{"compound": "zincblende LiBr", "measured": "LiBr (Fm-3m): Poisson's ratio 0.256 (298 K, isotropic value quoted from compiled elastic data); LiBr (NaCl structure, Fm-3m): shear modulus 15.02 GPa (polycrystal, 298 K, Voigt-Reuss-Hill average of single-crystal constants, from single-crystal elastic constants), Young's modulus 37.67 GPa (polycrystal, 298 K, Voigt-Reuss-Hill average of single-crystal constants, from single-crystal elastic constants)", "method": "SevenNet-0 (machine-learned potential)", "Hill shear modulus [GPa]": 8.47, "E_Hill [GPa]": 22.44, "C11 [GPa]": 28.24, "C12 [GPa]": 17.96, "C44 [GPa]": 11.83, "Poisson's ratio from the Hill-averaged bulk and shear moduli": 0.325}
{"compound": "cassiterite (SnO2)", "measured": "volume 11.92 Å³/atom (diffraction)", "method": "MACE-MPA-0 (machine-learned potential)", "average volume per atom [Å³ per atom]": 12.5}
{"compound": "ZnSn7O8", "space_group": "I4mm", "method": "PBE+D3(BJ)", "density [g cm⁻³]": 6.188, "mean nearest-neighbor separation [Å]": 2.194, "lattice parameter a [Å]": 3.846, "c [Å]": 37.16, "mean bond length between the Zn site and its 4 nearest neighbours [Å]": 2.035}
{"compound": "Al2TeSe", "space_group": "R3m", "method": "PBE+D3", "lowest q = 0 optical phonon frequency ν_opt (minus sign if imaginary) [1/cm]": 56.08}
{"compound": "KAsCO", "space_group": "R3m", "method": "DFT (PBEsol)", "calculated smallest direct gap [eV]": 3.132}
{"compound": "Cd4SeTe3", "space_group": "P3m1", "system": "biaxial ε∥ = +2%, (0001) plane", "method": "r2SCAN meta-GGA", "lattice parameter a [Å]": 4.652, "c [Å]": 14.70, "density [g cm⁻³]": 5.494, "mean nearest-neighbor separation [Å]": 2.791, "shortest Se–X distance (X in the first shell) [Å]": 2.669, "longest Se–neighbour distance in the first coordination sphere [Å]": 2.769}
{"compound": "HfZrTi2N2", "space_group": "P21", "system": "(010) plane strained biaxially by -3.6%, remaining dimensions unchanged", "method": "DFT (PBE)", "electronic DOS in a window of about ±0.4 eV centered on the Fermi energy [states/eV per atom]": 0.498, "ΔE vs. the undeformed cell [meV/atom]": 53.31, "average of the two in-plane principal stresses (tension taken as positive) [GPa]": -17.11}
{"compound": "NbMoGe2Si2", "space_group": "F222", "method": "DFT (PBE)", "electronic DOS in a window of about ±0.2 eV centered on the Fermi energy [states/eV per atom]": 0.475}
{"compound": "TiPd6Ge3Si3", "space_group": "P-6m2", "method": "DFT (PBEsol)", "electronic DOS in a window of about ±0.4 eV centered on the Fermi energy [states/eV per atom]": 0.523, "spin polarisation of the electronic states near the Fermi level [%]": 5.21, "maximum spin magnetic moment on a single atom [μB]": 0.512}
{"compound": "WMo3N4", "space_group": "Cmce", "method": "DFT (PBE)", "remark": "doubtful: the cells may differ in a second way, such as a distortion that only some of them made, so their differences needn't come from the stated change", "average volume per atom [Å³ per atom]": 10.1}
{"compound": "A15 Nb3Ge", "measured": "volume 17.25 Å³/atom (diffraction)", "method": "PET-OMat-S (machine-learned potential)", "average volume per atom [Å³ per atom]": 17.3}
{"compound": "rutile-type ZrO2", "space_group": "P42/mnm", "measured": "ZrO2 (phase not stated): band gap 5.8 eV (indirect)", "method": "GW (G₀W₀@LDA)", "calculated band gap Eg [eV]": 5.20}
{"compound": "ZrVC2", "space_group": "R-3m", "method": "r2SCAN meta-GGA", "remark": "doubtful: it includes the strain energy of another functional's geometry", "E_form [eV atom⁻¹]": -0.72}
{"compound": "Mg2Si", "space_group": "Fm-3m", "measured": "bulk modulus 55 GPa", "method": "DFT (PBEsol)", "bulk modulus B [GPa]": 56}
{"compound": "MgCdZn2O4", "space_group": "Amm2", "method": "DFT (PBE)", "S-wave velocity of the polycrystalline material [km/s]": 2.439, "Debye temperature from elastic constants [K]": 339.5}
{"compound": "GaP", "space_group": "R-3m", "system": "biaxial ε∥ = +2%, (11-20) plane", "measured": "unstrained GaP (phase not stated): band gap 2.3 eV (indirect, approximate)", "method": "GW (G₀W₀@PBE)", "calculated band gap Eg [eV]": 1.05}
{"compound": "BaSrTi2O6", "space_group": "Amm2", "measured": "Ba0.5Sr0.5TiO3 (alloy, Pm-3m): optical gap 3.2 eV (film, spin-coated at 8000 rpm on Si(100), annealed 850 C, reflectance Tauc plot)", "method": "DFT (PBEsol)", "calculated band gap Eg [eV]": 1.75}
{"compound": "manganotapiolite (MnTa2O6)", "system": "at the lattice parameters of MgTa2O6", "method": "DFT (PBE)", "remark": "doubtful", "conduction-band effective mass [m_0]": 1.32}
{"compound": "In2SeS", "system": "two-dimensional (2D) nanosheet, strained +1% along both in-plane axes", "method": "DFT (PBE)", "calculated band gap Eg [eV]": 1.39}
{"compound": "cubic perovskite RbZnF3", "space_group": "Pm-3m", "system": "biaxial ε∥ = +1%, (110) plane", "method": "DFT (PBEsol)", "conduction-band effective mass [m_0]": 0.42}
{"compound": "AsTaO4", "space_group": "Pnna", "method": "r2SCAN meta-GGA", "remark": "doubtful", "hole conductivity effective mass (directional harmonic mean) [m_0]": 3.591}
{"compound": "PbSnI4", "space_group": "C2/m", "method": "rev-vdW-DF2", "density [g cm⁻³]": 5.466, "mean nearest-neighbor separation [Å]": 3.214, "lattice parameter a [Å]": 14.46, "lattice parameter b [Å]": 4.535, "c [Å]": 7.853, "lattice parameter β (conventional cell) [deg]": 100.4}
{"compound": "demicheleite-(Br) (BiSBr)", "system": "+0.75% [010] uniaxial strain", "method": "r²SCAN+D3(BJ)", "hole conductivity effective mass (directional harmonic mean) [m_0]": 0.811, "ΔE vs. the undeformed cell [meV/atom]": 0.240, "σ_uniaxial (tensile > 0) [GPa]": 0.398}
{"compound": "ReSeTe", "space_group": "P-6m2", "method": "MS2", "electronic DOS in a window of about ±0.2 eV centered on the Fermi energy [states/eV per atom]": 0.871, "spin polarisation of the electronic states near the Fermi level [%]": 10.16, "maximum spin magnetic moment on a single atom [μB]": 0.354}